Computed values

formula & symmetry & system & experiment & theory & remark & result \\
\hline
InGa2N2As & I-4m2 & - & - & GGA-PBE & - & theoretical density 5.886 g/cm3; mean NN distance 2.151 Å; lattice parameter a 3.615 Å; lattice constant c 15.42 Å; avg. NN distance at the N site (4 neighbors) 2.139 Å \\
2H-indium arsenide & - & - & a = 4.274 Å (wurtzite); InAs (zincblende, F-43m): density 5.67 g/cm³ (300 K) & GGA-PBEsol & - & theoretical density 5.576 g/cm3; mean NN distance 2.635 Å; lattice parameter a 4.298 Å; lattice constant c 7.063 Å; shortest In–X distance (X any atom) 2.635 Å \\
TlAg$_2$AsO$_4$ & I$\bar{4}$2m, #121 & - & - & GGA-PBE & - & theoretical density 6.979 g/cm3; mean NN distance 2.046 Å; lattice parameter a 5.915 Å; lattice constant c 7.604 Å; avg. NN distance at the Tl site (8 neighbors) 3.040 Å \\
Ba$_3$PbMn$_4$O$_{12}$ & P$\bar{3}$m1, #164 & - & - & GGA-PBE & not the ground state & theoretical density 6.568 g/cm3; mean NN distance 2.114 Å; lattice parameter a 5.673 Å; lattice constant c 9.350 Å; avg. NN distance at the Pb site (12 neighbors) 2.901 Å \\
TiSeN2S & I-4m2 & - & - & GGA-PBEsol & - & theoretical density 4.416 g/cm3; mean NN distance 2.068 Å; lattice parameter a 3.511 Å; lattice constant c 11.40 Å; avg. NN distance at the Ti site (4 neighbors) 1.955 Å \\
LaYCO & R3m & - & - & GGA-PBEsol & - & theoretical density 6.363 g/cm3; mean NN distance 2.492 Å; lattice parameter a 3.608 Å; lattice constant c 17.77 Å; avg. NN distance at the Y site (6 neighbors) 2.488 Å \\
half-Heusler TaFeSb & F$\bar{4}$3m, #216 & - & a = 5.938 Å (cubic half-Heusler, ceramic, powder XRD) & GGA-PBEsol & - & theoretical density 11.66 g/cm3; mean NN distance 2.550 Å; lattice parameter a 5.889 Å; avg. NN distance at the Ta site (4 neighbors) 2.550 Å \\
SrLaScO$_4$ & I4mm, #107 & - & - & GGA-PBEsol & - & theoretical density 5.539 g/cm3; mean NN distance 2.139 Å; lattice parameter a 4.012 Å; lattice constant c 12.50 Å; avg. NN distance at the Sc site (6 neighbors) 2.060 Å \\
Sb$_2$OS$_2$ (antimony oxysulfide) & P4/nmm, #129 & - & Sb2OS2 (kermesite, P-1): density 4.68 g/cm³ & PBE+D3(BJ) & - & theoretical density 5.472 g/cm3; mean NN distance 2.425 Å; lattice parameter a 3.832 Å; lattice constant c 13.37 Å; avg. 1NN shell distance (S site) 2.661 Å \\
PdCoGeSi & P4mm & - & - & GGA-PBEsol & - & theoretical density 8.344 g/cm3; mean NN distance 2.416 Å; lattice parameter a 3.253 Å; lattice constant c 5.005 Å; avg. NN distance at the Co site (10 neighbors) 2.616 Å \\
PbSnCTe & R3m, #160 & - & - & rVV10 & - & theoretical density 6.284 g/cm3; mean NN distance 2.419 Å; lattice parameter a 4.089 Å; avg. 1NN shell distance (Sn site) 2.112 Å \\
PbSnSeTe & R3m, #160 & - & - & GGA-PBEsol & - & theoretical density 7.439 g/cm3; mean NN distance 3.047 Å; lattice parameter a 4.382 Å; lattice constant c 21.45 Å; avg. NN distance at the Sn site (6 neighbors) 3.064 Å \\
LuTi$_2$S$_4$I & P4/mmm, #123 & - & - & GGA-PBEsol & - & theoretical density 4.501 g/cm3; mean NN distance 2.439 Å; lattice parameter a 4.642 Å; lattice constant c 9.004 Å; avg. NN distance at the Lu site (8 neighbors) 2.825 Å \\
Co$_2$Ag & P$\bar{3}$m1, #164 & - & - & GGA-PBE & - & theoretical density 9.379 g/cm3; mean NN distance 2.487 Å; lattice parameter a 2.658 Å; lattice constant c 6.534 Å; avg. NN distance at the Ag site (12 neighbors) 2.729 Å \\
ordered Nb$_{0.5}$Ta$_{0.5}$Ge & Pmm2, #25 & - & - & GGA-PBEsol & - & theoretical density 10.50 g/cm3; mean NN distance 2.707 Å; lattice parameter a 2.934 Å; length of lattice vector b 4.113 Å; lattice constant c 5.493 Å; avg. NN distance at the Nb site (12 neighbors) 2.881 Å \\
CuIr & P-3m1 & - & - & GGA-PBEsol & - & theoretical density 16.27 g/cm3; mean NN distance 2.586 Å; lattice parameter a 2.667 Å; lattice constant c 16.95 Å; avg. NN distance at the Cu site (12 neighbors) 2.608 Å \\
BaHgSe$_2$ & R$\bar{3}$m, #166 & - & - & GGA-PBEsol & - & theoretical density 4.818 g/cm3; mean NN distance 2.628 Å; lattice parameter a 5.069 Å; lattice constant c 23.04 Å; avg. 1NN shell distance (Se site) 2.419 Å \\
LaYCo$_4$P$_4$ & C2/m, #12 & magnetic moments reversed on every other (110) plane & - & GGA-PBE & - & theoretical density 6.739 g/cm3; mean NN distance 2.385 Å \\
ordered AlSe$_{0.5}$S$_{0.5}$ & R3m, #160 & - & - & PBE+D3(BJ) & - & theoretical density 2.983 g/cm3; mean NN distance 2.385 Å; lattice parameter a 3.641 Å; lattice constant c 24.00 Å; avg. NN distance at the Al site (4 neighbors) 2.431 Å \\
ordered InSb$_{0.5}$As$_{0.5}$ & P$\bar{4}$m2, #115 & - & - & GGA-PBEsol & doubtful & theoretical density 5.639 g/cm3 \\
SrMgNb2O6 & P4/mmm & - & - & DFT-LDA & - & theoretical density 5.249 g/cm3; mean NN distance 2.146 Å; lattice parameter a 5.604 Å; lattice constant c 3.966 Å; avg. NN distance at the Mg site (12 neighbors) 2.803 Å \\
Co$_2$NiAl & P$\bar{6}$m2, #187 & - & - & GGA-PBE & - & theoretical density 7.252 g/cm3; mean NN distance 2.478 Å; lattice parameter a 2.605 Å; lattice constant c 7.934 Å; avg. NN distance at the Ni site (12 neighbors) 2.536 Å \\
PbReO$_3$ & P6$_3$mc, #186 & - & - & GGA-PBEsol & - & theoretical density 9.284 g/cm3; mean NN distance 2.063 Å; lattice parameter a 5.818 Å; lattice constant c 5.386 Å; avg. NN distance at the Pb site (3 neighbors) 2.325 Å \\
MnZn & Pm$\bar{3}$m, #221 & - & a = 3.07 Å (diffraction) & GGA-PBE & not the ground state & theoretical density 7.498 g/cm3; mean NN distance 2.587 Å; lattice parameter a 2.987 Å; avg. NN distance at the Zn site (8 neighbors) 2.587 Å \\